Simulation summary

With r2SCAN+rVV10, we obtain for Mn$_2$CoB$_2$ in Cmmm a magnetic moment of 1.38 μB/atom. With DFT-LDA, we obtain for V4Se3S5 in Cm a magnetic moment of 0.00 μB/atom. With DFT-LDA, we obtain for FeCoNi$_2$ in P4/mmm a magnetic moment of 1.30 μB/atom. Calculations on Sc$_2$Co$_3$Pt in R$\bar{3}$m with DFT-LDA yield a magnetic moment of 0.47 μB/atom. Calculations on YCo$_3$NiSn in P2/m with DFT (PBEsol) yield a magnetic moment of 0.44 μB/atom. With HSE06 hybrid DFT, we obtain for Sc2CuO4 in P4/ncc (remark: not the ground state) a magnetic moment of 0.14 μB/atom. Calculations on V$_6$PdSb in Pm$\bar{3}$ with HSE06 hybrid DFT yield a magnetic moment of 0.59 μB/atom. Calculations on WTi3N4 in Pmm2 with r2SCAN meta-GGA yield a magnetic moment of 0.24 μB/atom. Calculations on Fe$_2$Al$_3$ in I4/mmm with DFT (PBEsol) yield a magnetic moment of 0.04 μB/atom. With r2SCAN+rVV10, we obtain for TaNiCo$_4$ in F$\bar{4}$3m a magnetic moment of 1.03 μB/atom. With HSE06 hybrid DFT, we obtain for CrPb2 in P6422 a magnetic moment of 1.47 μB/atom. With DFT-LDA, we obtain for CoCu5 in C2/m a magnetic moment of 0.22 μB/atom. With DFT-LDA, we obtain for Ca$_2$MnO$_3$ in Immm a magnetic moment of 0.54 μB/atom. Calculations on Sb$_2$CrO$_2$Se$_3$ in I4/mmm with AM05 yield a magnetic moment of 0.35 μB/atom. Calculations on CaCuF$_6$ in R$\bar{3}$ (under biaxial strain of -1.6% in the (0001) plane) with DFT (PBEsol) yield a magnetic moment of 0.12 μB/atom. With DFT (PBEsol), we obtain for Ca$_2$GdO$_3$ in P$\bar{3}$m1 (remark: not the ground state) a magnetic moment of 1.15 μB/atom. With DFT-LDA, we obtain for ScVO$_2$Cl$_2$ in Pmm2 a magnetic moment of 0.33 μB/atom. Calculations on Co3N in P6322 with HSE06 hybrid DFT yield a magnetic moment of 1.51 μB/atom. Calculations on PdNO2F6 in Cmmm (at 1.5 GPa) with SCAN+rVV10 yield a magnetic moment of 0.10 μB/atom. With HSE06 hybrid DFT, we obtain for Ca2Co2AgAuGe4 in C222 (remark: not the ground state) a magnetic moment of 0.40 μB/atom. Measurements on unstrained Mn2CoAl (F-43m) find a saturation moment per atom of 0.5 μB (polycrystal, 5 K, SQUID magnetometry). Calculations on Mn$_2$CoAl in F$\bar{4}$3m (under biaxial strain of -3% in the (110) plane) with optB86b-vdW+SOC (remark: doubtful) yield a magnetic moment of 0.50 μB/atom. With HSE03, we obtain for orthorhombic CuGeO3 in Pmma (-1% biaxial strain in the (001) plane) (remark: not the ground state) a magnetic moment of 0.20 μB/atom. Calculations on Sr$_2$RuInO$_6$ in Fm$\bar{3}$m (fixed Sr$_2$RuAlO$_6$ cell) with SCAN+rVV10 yield a magnetic moment of 0.30 μB/atom. Calculations on Fe$_2$Ga$_2$S$_5$ in P$\bar{3}$m1 with optB86b-vdW (remark: not the ground state) yield a magnetic moment of 0.82 μB/atom.